Computed values

WSi (space group P4/nmm, tetragonal)
functional: Eliashberg theory (on r2SCAN's linear response, with PBEsol's spin-orbit correction)
electronic heat capacity coefficient calculated with r2SCAN, after any correction for spin-orbit interaction: 0.88 mJ/(mol K²)
r2SCAN superconducting critical temperature from the anisotropic Eliashberg equations with any spin–orbit coupling (SOC) correction applied: 0.0 K
electron-phonon coupling strength: 0.15
T_c (isotropic Migdal–Eliashberg): 0.0 K
r2SCAN λ⟨ω²⟩ with spin-orbit correction where applied: 117 meV²
ω_log (r2SCAN, with any SOC correction): 22.8 meV

Na3Co2SbO6 (space group C2/m, monoclinic)
functional: r2SCAN+U
shear modulus of elasticity: 66 GPa
elastic modulus: 166 GPa

ZrGe2 (zirconium digermanide) (space group Cmcm, orthorhombic)
functional: isotropic Eliashberg theory in PBEsol
T_c (isotropic Migdal–Eliashberg): 0.0 K
measured: superconducting temperature 0.3 K (oC12 (ZrSi2))

BaRh5As3 (space group Cmcm, orthorhombic)
functional: DFT (PBEsol)
electron-phonon resistivity at 300 K: 101.9 micro-ohm cm

NaTaN2 (space group R-3m)
functional: hybrid DFT (HSE06)
formation energy per atom: -0.97 eV per atom

HgS (mercury sulfide) (space group P63mc, hexagonal)
functional: HISS
calculated HISS band gap: 0.78 eV
calculated HISS minimum direct gap minus fundamental gap: 0.00 eV
measured: HgS (P3221): band gap 2.0 eV

Y5Ge3 (space group P63/mcm)
functional: DFT (r2SCAN)
remark: the magnetic order is undecided
maximum local moment m_max: 0.03 μ_B
magnetisation μ_0M: 0.01 T
abs((N_↑ − N_↓)/(N_↑ + N_↓)) at E_F: 2 %
energy of the lowest non-ferromagnetic order relative to the ferromagnetic state: 0.0 meV per magnetic atom

ordered AgGaTe0.5Se1.5 (space group C2, monoclinic)
functional: perturbation theory (r2SCAN)
ε_∞ (AMSET input): 8.3

CaSb3 (space group P-1, triclinic)
functional: DFT (r2SCAN)
shear modulus of elasticity: 22 GPa
elastic modulus: 54 GPa

kotulskite (palladium monotelluride) (space group P63/mmc, hexagonal), (10-10) surface
functional: DFT (r2SCAN)
electron work function: 4.93 eV

Cd2SiS4 (space group I-42m)
functional: r2SCAN+rVV10
bulk modulus B: 39 GPa

NaNd3Te4 (space group P63/mmc, hexagonal)
functional: r2SCAN+rVV10, with independent particles
k_film(193 nm): 1.93
optical constant n of the film at a wavelength of 193 nm: 1.71